[HSE06] Ba6FeCoC8 (P-1): net magnetic moment = 0.10 μB per atom
[r2SCAN] NbRhCuIn (No. 216), (110) surface, d_slab = 8.9 Å: mean distance to the nearest neighbour = 2.600 Å, distance between the film's outermost nuclei = 7.135 Å, shortest distance between two atoms = 2.533 Å
[HSE06] BeO (No. 176), (0001) surface, d_slab = 8.3 Å: mean distance to the nearest neighbour = 1.552 Å, distance between the film's outermost nuclei = 6.832 Å, shortest distance between two atoms = 1.504 Å
[r²SCAN+SOC] Zr2Pt2AlBi (I-42d) (remark: doubtful: it includes the strain energy of another functional's geometry): formation energy = -1.01 eV per atom
[MEAM (force field)] V₅Co₈ (No. 166): volume = 11.8 Å³ per atom
[WC] Sc2TaNbO8 (Immm): mean electron effective mass = 0.90 electron masses
[r2SCAN] ordered PdTe₁.₂₅S₀.₇₅ (No. 156), v_Te⁰ (site 2 of 5), cell size N_atoms = 36: density of states within about 0.4 eV of the Fermi level = 0.396 states/eV per atom
[PBEsol] Co₇Al (No. 225), Al_Co⁰ (next to 12 Co), cell size N_atoms = 32: density of states within about 0.4 eV of the Fermi level = 1.374 states/eV per atom, spin polarisation near the Fermi level = -48.62 %, largest spin moment on one atom = 1.480 μB
[r2SCAN] TaMoRu₃Pt₃ (No. 187), Co_Pt, sublattice concentration 1/9: substitution energy = 0.83 eV
[r2SCAN] SrTe₃ (No. 113): elastic constant C13 = 13.58 GPa, elastic constant C33 = 55.81 GPa, elastic constant C44 = 16.04 GPa, Poisson's ratio (Hill average) = 0.253, longitudinal speed of sound in a polycrystal = 3.039 km/s, transverse speed of sound in a polycrystal = 1.748 km/s
[HSE06] BaOsF₆ (No. 148), (112̄0) surface, d_slab = 7.5 Å: theoretical band gap = 2.35 eV
[HSE12s] Ca₂VO₄, (010) film, film thickness ~14 Å, plane indexed on the ordered lattice, Mg replacing the outermost Ca atoms: largest spin moment on one atom = 0.892 μB
[PBEsol] Ti₅Ru₄Zn (No. 123) (remark: without LO-TO splitting): highest zone-center phonon frequency = 363 cm⁻¹
[PBEsol+DMFT] CrGaB2O6 (R-3), neutral B vacancy, 40-atom cell: largest lasting moment of a d shell in the paramagnet = 2.975 μB, largest instantaneous moment of a d shell = 3.113 μB
[HSE06] In₂Ga₄P₃As₃ (No. 1), As_In⁰ (next to 2 As and 2 P), cell size N_atoms = 24: theoretical widest gap near the Fermi level = 0.341 eV, theoretical gap between filled and empty levels = 0.341 eV
[r²SCAN+rVV10] CaNi₂P₄ (No. 70), (010) surface, d_slab = 9.2 Å: density of states within about 0.2 eV of the Fermi level = 0.434 states/eV per atom
[r²SCAN+SOC] Rh₂NiAl (No. 225): net magnetic moment = 0.51 μB per atom
[HSE06] Bi₂InS₄Cl (No. 12), (010) surface, d_slab = 5.8 Å: theoretical band gap = 2.17 eV
[PBE0@PBE] K2HOBr (P21/m), (100) surface, 19.0 Å film: electron affinity = 0.53 eV
[PBEsol] Rh₆CuAl₅ (No. 65), (010) surface, d_slab = 18.8 Å: density of states within about 0.2 eV of the Fermi level = 0.387 states/eV per atom
[PET-OMat-S (machine-learned potential)] Ti₂NbCo (No. 65): volume = 15.4 Å³ per atom
[PBEsol] Cs2NaMnH6 (P-3m1), (11-20) surface, 6.2 Å film: net magnetic moment = 0.20 μB per atom
[r2SCAN] Yb4Rh7Sb6 (Im-3m): lattice constant a = 8.719 Å [experiment: a = 8.652 Å (293 K, diffraction)]
[r²SCAN-L] Co3Pd2Ni5 (Cm), neutral Ni vacancy (next to 4 Co and 8 Ni), 30-atom cell: density of states within about 0.4 eV of the Fermi level = 1.181 states/eV per atom, spin polarisation near the Fermi level = -72.23 %, net spin moment of the cell = 27.74 μB, largest spin moment on one atom = 1.932 μB